Computed values

HSE06+D3 predicts that hexagonal Mo2WSe6 (P-6m2) (+3% biaxial strain in the (0001) plane) has a calculated smallest direct gap of 1.450 eV, a hole mass (harmonic mean over directions) of 0.846 m_e, an energy relative to the unstrained cell of 25.55 meV/atom and a mean in-plane stress, positive in tension of 6.364 GPa.
RS-DDH predicts that Li2Ga2S3Te (C2) has a calculated smallest direct gap of 3.756 eV.
PBE0 gives trigonal PbSrTeO6 (P312) a calculated smallest direct gap of 4.275 eV.
HSE06 gives trigonal Ti3HfSi2C6 (P3m1) (+2.4% uniaxial strain along [11-20], other dimensions held) a calculated smallest direct gap of 1.495 eV.
r2SCAN predicts that Sr2Ca4SeTe5 (C2/m) (+1% uniaxial strain along [010]) has a calculated smallest direct gap of 2.591 eV.
TM gives rhombohedral InGeTe3 (R-3) (-4.5% biaxial strain in the (0001) plane) a calculated smallest direct gap of 0.259 eV.
N12 gives trigonal Zn2Cd6Se5Te3 (P3m1) (remark: doubtful: the gap is so narrow that the bands may be crossed or inverted) a calculated smallest direct gap of 0.043 eV.
GW (G0W0 from r²SCAN) gives triclinic Au2HPSe4 (P1) a calculated smallest direct gap of 2.519 eV.
mBJ gives tetragonal Cd5S4Se (I4/m) a calculated smallest direct gap of 1.734 eV.
B3LYP gives monoclinic Ge2Sb4SeTe7 (Pm) (+1.12% shear strain between [010] and [001]) (remark: doubtful) a calculated smallest direct gap of 0.834 eV.
HSE06 predicts that trigonal NaLaSeSO8 (P3m1) has a calculated smallest direct gap of 6.004 eV.
HSE06 gives tetragonal caesium tin bromide (P4/mbm) (+3% biaxial strain in the (001) plane) a calculated smallest direct gap of 1.223 eV, an energy relative to the unstrained cell of 8.195 meV/atom and a mean in-plane stress, positive in tension of 1.040 GPa.
evGW@r²SCAN gives rhombohedral BiLaZn2O6 (R-3) (+3.6% shear strain between [11-20] and [1-100]) a calculated smallest direct gap of 4.457 eV.
SCAN predicts that KLaZr2O6 (Amm2) has a calculated smallest direct gap of 4.044 eV.
r2SCAN gives ZrTiO4 (P21) (+2.25% shear strain between [010] and [001]) a calculated smallest direct gap of 3.120 eV. When unstrained ZrTiO4 (alloy, Pbcn) is measured, the band gap is 3.65 eV (diffuse reflectance at room temperature).
optB88-vdW+SOC gives hexagonal CrGe2 (P6_222) a calculated smallest direct gap of 0.276 eV.